Computed values

crystal & symmetry & case & experiment & functional & remark & calculated E$_{gap}$ [eV] \\
\hline
paraelectric lithium niobate & R$\bar{3}$c, #167 & +1.5% biaxial strain in the (0001) plane & unstrained LiNbO3 (trigonal, R3c): band gap = 4.2 eV (single crystal) & HSE06@PBE & - & 4.39 \\
ordered Sn$_{0.25}$Ge$_{0.75}$O$_2$ & Immm, #71 & - & - & DFT (LDA) & - & 0.90 \\
β-NaS & P63/mmc & -1% uniaxial strain along [0001] & - & PBE+D4 & - & 1.23 \\
Li-Ba-Bi compound LiBaBi & P$\bar{6}$2m, #189 & +2% uniaxial strain along [0001], other dimensions held & - & DFT-PBE & - & 0.53 \\
cubic indium oxide & - & - & band gap = 2.8 eV (cubic) & HSE06@PBE & - & 2.28 \\
ordered W$_{0.5}$Mo$_{0.5}$N & Pmm2, #25 & +1.5% uniaxial strain along [010], other dimensions held & - & DFT (LDA) & - & 0.00 \\
PtGe2 & Pnnm & - & band gap = 0 eV (metallic, no gap) & SCAN & - & 0.00 \\
GeO$_2$ (germanium dioxide) & Pa$\bar{3}$, #205 & - & GeO2 (amorphous): optical gap = 5.63 eV & PBE0@PBE & - & 3.44 \\
indium aluminum antimonide InAl$_2$Sb$_3$ & P3m1, #156 & -0.5% uniaxial strain along [0001] & - & GW (G₀W₀@PBE) & doubtful: the step to a band edge, which was taken from another method's bands, may not hold here & 1.24 \\
Ga$_3$Al$_3$As$_2$Sb$_4$ & Cm, #8 & -1.6% biaxial strain in the (100) plane & - & DFT-PBEsol & - & 0.27 \\
cubic BaFeO$_3$ & Pm$\bar{3}$m, #221 & -0.5% biaxial strain in the (001) plane & - & DFT-PBEsol & - & 0.00 \\
spinel tin nitride & Fd$\bar{3}$m, #227 & - & band gap = 1.55 eV (γ, spinel) & DFT (LDA) & doubtful & 0.81 \\
Ga7AlP8 & P-4m2 & - & - & HSE06@PBE & - & 2.20 \\
calcium zinc oxide CaZn$_3$O$_4$ & Amm2, #38 & - & - & DFT (LDA) & - & 1.16 \\
HfNbN2 & P4/mmm & - & - & WC & - & 0.00 \\
niobium tungsten molybdenum selenide NbW$_2$MoSe$_8$ & P$\bar{6}$m2, #187 & -4.5% biaxial strain in the (0001) plane & - & PBE+D3(BJ) & - & 0.00 \\
InBPAs & R3m, #160 & - & - & optB88-vdW & - & 0.00 \\
Y-Co-Ga compound Y$_2$CoGa$_8$ & P4/mmm, #123 & - & - & r²SCAN+SOC & - & 0.00 \\
ordered MoS$_{1.5}$Te$_{0.5}$ & P3m1, #156 & - & - & hybrid DFT (HSE06) & - & 0.60 \\
ordered Cd$_{0.25}$Hg$_{0.75}$Br$_2$ & P$\bar{4}$2m, #111 & -1% biaxial strain in the (001) plane & - & DFT (LDA) & - & 1.29 \\
Li$_2$WO$_4$ (lithium tungstate) & Fd$\bar{3}$m, #227 & - & Li2WO4 (R-3): optical gap = 3.5 eV (indirect allowed Tauc fit, UV-Vis Kubelka-Munk Tauc plot) & LDA+U & - & 4.63 \\
Cd$_3$Zn$_3$S$_5$Se & Cm, #8 & +0.5% biaxial strain in the (001) plane & - & DFT-PBEsol & - & 1.22 \\
tungsten molybdenum carbide WMoC & R3m, #160 & - & - & WC & - & 0.00 \\
Rb2AgSbCl6 & Fm-3m & +2.4% biaxial strain in the (111) plane, other dimensions held & - & DFT (LDA) & - & 0.99 \\
ordered Sn$_{0.375}$Si$_{0.125}$Ge$_{0.5}$ & P$\bar{4}$3m, #215 & +2.4% biaxial strain in the (001) plane, other dimensions held & - & DFT-PBEsol & - & 0.00 \\
alpha-alumina & - & at 15 GPa & Al2O3 (sapphire, R-3c) at ambient pressure: band gap = 8.86 eV (perpendicular orientation) & HSE06@PBE & - & 8.70 \\
ordered CdSe$_{0.5}$Te$_{0.5}$ & P3m1, #156 & +1.5% biaxial strain in the (0001) plane & - & PBE0@PBE & - & 1.55 \\
TaPO & P2$_1$/c, #14 & - & - & DFT (LDA) & - & 0.00 \\
SrZrO$_3$ (strontium zirconate) & Imma, #74 & - & - & PW91 & - & 3.48 \\
beta-H$_2$CdO$_2$ & - & - & H2CdO2 (P-3m1): band gap = 4.45 eV (nanostructure, 40 nm, optical absorption) & TASK & - & 3.51 \\
grattarolaite (Fe$_3$PO$_7$) & R3m, #160 & - & - & PBEsol+U & not the ground state & 1.55 \\
1T-tin diselenide & - & at 8 GPa & SnSe2 (CdI2 type, P-3m1) at ambient pressure: band gap = 0.97 eV (single crystal, 300 K, indirect, forbidden transitions, optical absorption edge) & DFT (LDA) & - & 0.00 \\